C6H10Cl2N4 (P21/c): calculated and measured properties

### Volume
| source | value | notes |
|---|---|---|
| lab | 11.16 Å³/atom | 100 K, diffraction |
| lab | 10.01 Å³/atom | 150 K, diffraction |
| r2SCAN+rVV10 | 9.68 Å³/atom | calculated |